crystal & space group & system & theory & remark & result & experiment \\
\hline
In6TeS2Se3 & - & sheet, ε_biax = +1.2% in plane & HSE06@PBE & - & calculated bandgap 1.92 eV & - \\
half-Heusler HfNiSi & - & +2.25% axial strain in the [001] direction & PET-OMat-S (machine-learned potential) & - & lowest Γ-point phonon frequency excluding acoustic modes (imaginary reported as negative) 231.4 cm-1 & - \\
melilite-type La2Si3N4O3 & - & - & DFT-r2SCAN & - & θD^el 597.3 K & - \\
ordered Ga0.5Al0.5P & #115 & - & PET-OMAD-S (machine-learned potential) & - & volume 20.3 Å^3/atom & - \\
In6WO12 & #148 & (0001) in-plane biaxial strain of +4.5% & DFT-PBEsol & doubtful & strain energy 33.76 meV atom⁻¹ & - \\
AgCu2Co2 & #160 & - & EAM (force field) & - & C44 33.84 GPa; νH 0.364; longitudinal sound speed in the polycrystalline material 4.505 km s⁻¹; vt (polycrystal) 2.082 km s⁻¹; θD^el 298.0 K & - \\
TiSi2O6 & C2 & - & DFT-PBEsol & - & volume 14.8 Å^3/atom & - \\
Mg4PI5 & #189 & - & DFT-PBE & - & volume 35.8 Å^3/atom & - \\
HfTaNbVO8 & #35 & - & BLYP & - & maximum spin magnetic moment on a single atom 2.241 μ_B & - \\
WTcO6 & #123 & - & optB88-vdW & - & volume 13.7 Å^3/atom & - \\
Ba4PtO6 & #167 & - & DFT-PBE & - & volume 18.0 Å^3/atom & volume 17.26 Å³/atom (diffraction) \\
WMo2S6 & #8 & under uniaxial strain of +1.5% in the [010] direction, other dimensions fixed & PBE+D3(BJ) & - & calculated bandgap 0.81 eV & - \\